First-principles data

crystal & space group & theory & result & measured \\
\hline
rock salt SnTe & #225 & DFT (LDA) & lattice parameter a 6.232 angstrom & a = 6.313 Å (fcc, 298 K) \\
B1 LuN & - & optB88-vdW & lattice parameter a 4.752 angstrom & a = 4.76 Å (powder) \\
PrFe4P12 & Im-3 & RPBE & lattice parameter a 7.869 angstrom & a = 7.815 Å (X-ray diffraction) \\
YGa$_2$ & #191 & hybrid DFT (HSE06) & lattice parameter a 4.193 angstrom; length of lattice vector c 4.135 angstrom & a = 4.197, c = 4.094 Å (polycrystal, powder X-ray diffraction) \\
H4B2O4 & P21/c & hybrid DFT (HSE06) & lattice parameter a 8.819 angstrom; lattice constant b 7.652 angstrom; length of lattice vector c 8.107 angstrom; β 126.41 deg & - \\
CuAlTe2 & I-42d & rev-vdW-DF2 & lattice parameter a 6.065 angstrom; length of lattice vector c 12.038 angstrom & a = 5.96 Å (chalcopyrite, 300 K) \\
tetragonal Ru$_2$Ge$_3$ & - & r2SCAN+D4 & lattice parameter a 5.722 angstrom; length of lattice vector c 9.247 angstrom & a = 5.67, c = 9.184 Å (diffraction) \\
Er & P63/mmc & MS2 & lattice parameter a 3.526 angstrom; length of lattice vector c 5.460 angstrom & a = 3.56, c = 5.59 Å (hcp, 298 K) \\
C40 VSi$_2$ & - & HSE06+D3 & lattice parameter a 4.439 angstrom; length of lattice vector c 6.226 angstrom & a = 4.571 Å (hexagonal) \\
ε-Cu$_3$Sn & #63 & HSEsol & lattice parameter a 5.325 angstrom; lattice constant b 48.159 angstrom; length of lattice vector c 4.312 angstrom & a = 5.521, b = 47.781, c = 4.334 Å (293 K, diffraction, on the paper's own axes) \\
calcite-type VBO$_3$ & - & revTPSS & lattice parameter a 4.638 angstrom; length of lattice vector c 14.474 angstrom & a = 4.573, c = 14.32 Å (diffraction) \\
wurtzite AlN & - & hybrid DFT (HSE06) & lattice parameter a 3.105 angstrom; length of lattice vector c 4.967 angstrom & a = 3.112 Å (wurtzite, 300 K) \\
TiAu$_2$ & #139 & SCAN & lattice parameter a 3.417 angstrom; length of lattice vector c 8.437 angstrom & a = 3.419, c = 8.514 Å (C11b) \\
ZnSc$_2$S$_4$ & #227 & DFT (LDA) & lattice parameter a 10.289 angstrom & a = 10.483 Å (spinel) \\
NaYbS$_2$ & #166 & LAK & lattice parameter a 3.969 angstrom; length of lattice vector c 19.521 angstrom & a = 3.895, c = 19.831 Å (rhombohedral alpha-NaFeO2 delafossite, hexagonal setting, X-ray diffraction) \\
antifluorite Na$_2$S & #225 & HSE06+D3 & lattice parameter a 6.359 angstrom & a = 6.539 Å (antifluorite) \\